DFT results

With PET-OMAD-S (machine-learned potential), we obtain for Zn6S5Te in Cm (+1% uniaxial strain along [100]) a total energy per atom referenced to zero strain of 0.513 meV/atom and a uniaxial stress σ (positive in tension) of 0.831 GPa. Calculations on hedenbergite (CaFeSi2O6) with DFT-r2SCAN yield a total magnetic moment per atom of 0.40 μB per atom. Calculations on W2Mo2SeTe7 in No. 6 ((001)-plane biaxial strain: +2%) with DFT-r2SCAN yield a D(E) averaged from about 0.4 eV below to about 0.4 eV above EF of 0.301 states/eV per atom. With PBE+D3(BJ), we obtain for CdZnSSe in No. 25 (P = 1 GPa) a cell volume per atom of 23.5 Å^3/atom. With MS2, we obtain for Li4TiCO6 in C2 a calculated Eg (direct) of 4.600 eV. Calculations on an ultrathin sheet of SnS2 (+1.5% equibiaxial in-plane strain) with PW91 yield a calculated VBM–CBM gap of 1.49 eV. Calculations on Mg2PdZn in No. 123 with DFT-PBEsol (remark: doubtful) yield an average Fermi velocity of 9.670 10⁵ m/s. With DFT-PBEsol, we obtain for MgSiN2 in No. 160 (remark: without LO-TO splitting) a highest optical phonon frequency at Γ of 1045 1/cm. In experiments on MgSiN2 (wurtzite-derived orthorhombic, Pna21), the highest zone-centre phonon is 1026 cm⁻¹ (powder, Raman). Calculations on Li2MnCoP2 in No. 115 ((001)-plane biaxial strain: -1%) with MACE-MPA-0 (machine-learned potential) yield a minimum optical phonon frequency ω_min at the Γ point (imaginary modes negative) of 177.6 1/cm. Calculations on ScHf2Zr in No. 25 with DFT-PBEsol yield a calculated VBM–CBM gap of 0.00 eV. With DFT-PBE, we obtain for PrNi2Sb2 in I4/mmm (at 1.5 GPa) (remark: not the ground state) a (V − V0)/V0 of -1.689 %. Calculations on In3GaN4 in Pm with vdW-DF-cx (remark: doubtful: so small a gap may close between the k-points) yield a calculated VBM–CBM gap of 0.04 eV.